Computed values

LiCo2O4 (space group P2/m), Fe_Co (site 2 of 2), 12.5% Fe by vdW-DF2 -> electronic density of states near the Fermi level (within about 0.4 eV) 0.530 states/eV per atom, spin polarization ratio near the Fermi energy -60.26 %, total magnetization of the cell 4.991 Bohr magnetons, largest atomic spin magnetic moment 1.970 Bohr magnetons
IrNiSi2 (space group Pmm2) by MS2 -> electronic density of states near the Fermi level (within about 0.4 eV) 0.302 states/eV per atom
TiTa3C3 (space group R3m) by r2SCAN meta-GGA -> electronic density of states near the Fermi level (within about 0.4 eV) 0.387 states/eV per atom
D019 WCo3 (space group P63/mmc), Zr_W, 1 in 6 by DFT (PBE) (remark: doubtful: the average over energy may be far from the value at the Fermi level itself, and can even change the other way) -> electronic density of states near the Fermi level (within about 0.4 eV) 0.861 states/eV per atom, spin polarization ratio near the Fermi energy -12.89 %
HfTiN2 (space group P4/mmm), P substituting for N (next to 2 Hf and 4 Ti), 12.5% P by r2SCAN meta-GGA -> electronic density of states near the Fermi level (within about 0.4 eV) 0.279 states/eV per atom
zirconium mononitride (space group P63/mmc) by DFT-LDA -> electronic density of states near the Fermi level (within about 0.4 eV) 0.270 states/eV per atom
Sm-type metallic lithium(11-20) surface, 4.6 Å film by DFT (PBEsol) -> electronic density of states near the Fermi level (within about 0.4 eV) 0.543 states/eV per atom
Ti2SSe3 (space group P3m1), neutral v_S, 24-atom cell by DFT-LDA (remark: doubtful) -> electronic density of states near the Fermi level (within about 0.4 eV) 0.468 states/eV per atom
alpha-tungsten monoboride(110) surface (space group I41/amd), 6.6 Å film by vdW-DF -> electronic density of states near the Fermi level (within about 0.4 eV) 0.441 states/eV per atom
AgSn2 (space group Fm-3m) by DFT (PBEsol) -> electronic density of states near the Fermi level (within about 0.4 eV) 0.479 states/eV per atom
MgSc2Ga2 (space group P4/mbm), neutral Mg_Sc, 30-atom cell by DFT-LDA -> electronic density of states near the Fermi level (within about 0.4 eV) 0.663 states/eV per atom
δ-molybdenum mononitride (space group P63mc), neutral v_N (site 2 of 2), 32-atom cell by DFT (PBEsol) -> electronic density of states near the Fermi level (within about 0.4 eV) 0.444 states/eV per atom
WVS2Te2 (space group P3m1), Br substituting for Te (next to 3 V), 1 in 8 by DFT-LDA (remark: doubtful) -> electronic density of states near the Fermi level (within about 0.4 eV) 0.381 states/eV per atom, spin polarization ratio near the Fermi energy -7.71 %
Sn2GeSi (space group R3m) by DFT-LDA -> electronic density of states near the Fermi level (within about 0.4 eV) 0.208 states/eV per atom
HfSeTe (space group P3m1), neutral v_Hf, 27-atom cell by DFT-LDA -> electronic density of states near the Fermi level (within about 0.4 eV) 0.326 states/eV per atom
Ta5NbC3 (space group Cm) by DFT (PBE) -> electronic density of states near the Fermi level (within about 0.4 eV) 0.308 states/eV per atom
SnGeSi (space group P3m1), Ga substituting for Ge (next to 3 Ge and 1 Sn), 1 in 8 by DFT (PBEsol) -> electronic density of states near the Fermi level (within about 0.4 eV) 0.132 states/eV per atom
NbWS2Se2 (space group P3m1), neutral S_Se (next to 3 W), 24-atom cell by GFN1-xTB (tight binding) -> electronic density of states near the Fermi level (within about 0.4 eV) 0.506 states/eV per atom
Ni (space group Fm-3m) by WC -> electronic density of states near the Fermi level (within about 0.4 eV) 1.500 states/eV per atom, spin polarization ratio near the Fermi energy -65.34 %, largest atomic spin magnetic moment 0.670 Bohr magnetons; vs measured: ordered moment = 0.6 μB (for Ni, reduced to saturation at 0 K)
Rb2SbCl6 (space group Fm-3m), S_Cl, 1 in 24 by PBE+D3(BJ) -> electronic density of states near the Fermi level (within about 0.4 eV) 0.215 states/eV per atom
HfZrTi2Si8 (space group Cm) by DFT-LDA -> electronic density of states near the Fermi level (within about 0.4 eV) 0.273 states/eV per atom
TiTaSi4 (space group F222) by r2SCAN+SOC -> electronic density of states near the Fermi level (within about 0.4 eV) 0.256 states/eV per atom
hcp scandium by DFT-LDA -> electronic density of states near the Fermi level (within about 0.4 eV) 1.712 states/eV per atom
titanium(III) orthophosphate (space group Cmcm) by DFT (PBEsol) (remark: doubtful) -> electronic density of states near the Fermi level (within about 0.4 eV) 0.267 states/eV per atom